Calculated properties

Compound, Space group, Case, Functional, V/N [Å³ per atom], experimental value
Pd2AgSn, P4/mmm, -, hybrid DFT (HSE06), 16.9, -
Ca3ZnO, Pm-3m, -1% biaxial strain in the (110) plane, DFT (r2SCAN), 21.9, -
Pd7Sn3, C2/m, +3% biaxial strain in the (001) plane, DFT (r2SCAN), 16.9, -
CH8N4O4Te, P-1, +2% biaxial strain in the (100) plane, r2SCAN+D3(BJ), 9.4, -
ZrTiSe6, P-1, -, HSE06+D3(BJ), 21.3, -
C6H4BCl3N2Se, C2/m, at 3 GPa, rVV10, 12.3, "C6H4BCl3N2Se (C2/m) at ambient pressure: volume = 14.43 Å³/atom (296 K, diffraction)"
MgGeAl2In2S8, Cm, -, DFT (r2SCAN), 20.9, -
AuCd-type MoIr, -, -, DFT (r2SCAN), 14.8, volume = 14.64 Å³/atom (diffraction)
Ir3CuZn4, Cmcm, -, DFT (r2SCAN), 13.4, -
Nb2MoAl, Fm-3m, -, DFT (PBEsol), 16.4, -
Hg2Zn3Te5, I-4m2, -3% biaxial strain in the (001) plane, rev-vdW-DF2, 30.8, -
HfTi2Ga4, Immm, -, DFT (r2SCAN), 16.4, -
V2CoNi3, P4/mmm, -, DFT (r2SCAN), 11.3, -
rock-salt VC, Fm-3m, -, MS1, 8.9, volume = 9.14 Å³/atom (diffraction)
CSe2 (carbon diselenide), R-3m, -, DFT-LDA, 25.4, -
Cd5SeTe4, I-4m2, -, SevenNet-l3i5 (machine-learned potential), 35.0, -
Ti5TaRu6, Cmmm, -3% biaxial strain in the (100) plane, DFT (r2SCAN), 14.2, -
Lu2Fe2O3Se2, I4/mmm, -, DFT (PBEsol), 14.6, -
Cd4SeTeS2, Amm2, +0.8% biaxial strain in the (100) plane, Stillinger-Weber (force field), 27.9, -
Si7C, Pm, at 2.5 GPa, DFT (r2SCAN), 16.9, -
Al3Sb2As, Cmcm, +2.4% uniaxial strain along [001], DFT (r2SCAN), 21.9, -
CdHgSSe, P3m1, -1.6% biaxial strain in the (0001) plane, TPSS, 27.9, -
Pt5PbP, P4/mmm, +1.2% biaxial strain in the (110) plane, PET-OMat-S (machine-learned potential), 17.1, -
C28H30O2S2, P-1, -, PET-OMat-S+D3(BJ) (machine-learned potential), 9.2, "volume = 9.95 Å³/atom (293 K, diffraction)"